Simulation summary

SCAN gives tetragonal CrB (applied [110]–[001] shear of +2.25%) a calculated electronic band gap of 0.00 eV. When unstrained CrB (orthorhombic, Bf type, Cmcm) is measured, the band gap is 0 eV (metallic, no gap).
GW (G0W0@PBE) gives LiZnP in F-43m a calculated direct band gap of 2.192 eV.
rev-vdW-DF2 predicts that 2H-WS2 has a directionally averaged hole effective mass (harmonic mean) of 0.665 mₑ, a shear modulus (VRH average) of 45.19 GPa, a VRH Young's modulus of 109.8 GPa, an elastic stiffness constant C11 of 253.1 GPa and an elastic stiffness constant C12 of 57.07 GPa. When WS2 (P63/mmc) is measured, the Young's modulus is 302.4 GPa (monolayer). When WS2 (single layer, P63/mmc) is measured, the hole mass is 0.4 m_e (monolayer, film, 110 K, ARPES).
HSE06@PBE gives Al2GaP2As in P3m1, No. 156 (-1% strain applied along the [11-20] axis) a calculated electronic band gap of 1.78 eV.
DFT (PBEsol) predicts that an isolated sheet of SnVS2Se2 has an average nearest-neighbor distance of 2.429 angstrom, a separation of the outermost nuclei along the surface normal of 3.118 angstrom, a unit-cell edge length a of 3.404 angstrom, a lattice constant b of 6.400 angstrom and an avg. NN distance at the V site (6 neighbors) of 2.448 angstrom.
DFT (PBE) gives MgAg2Al in Fm-3m a volume per atom of 17.3 Å³/atom.
GW (G0W0@PBE) gives WSSe in Pm, No. 6 a calculated electronic band gap of 1.20 eV. As measured, WSSe (P3m1) has an optical gap of 1.84 eV (film, 1 layer, photoluminescence band centre).
revPBE gives MnP in Pnma a volume per atom of 12.3 Å³/atom. As measured, it has a volume of 12.34 Å³/atom (diffraction).
PBE+D3(BJ) predicts that the Au-Cu-Sn compound AuCuSn8 in C222, No. 21 (remark: without LO-TO splitting) has a highest optical phonon frequency at Γ of 176 cm⁻¹.
DFT (PBEsol) predicts that PrBi2O4Br in P4/mmm (on the lattice of PrBi2O4I) has a net magnetic moment μ of 0.23 μB/atom.
TASK gives ordered GaP0.25As0.75 in I-42m, No. 121 a directionally averaged hole effective mass (harmonic mean) of 0.164 mₑ.
DFT (PBEsol) predicts that the sodium indium sulfide Na5InS4 in P2_1/m, No. 11 ((010)-plane biaxial strain: +0.75%) has a conduction-band effective mass of 0.27 mₑ.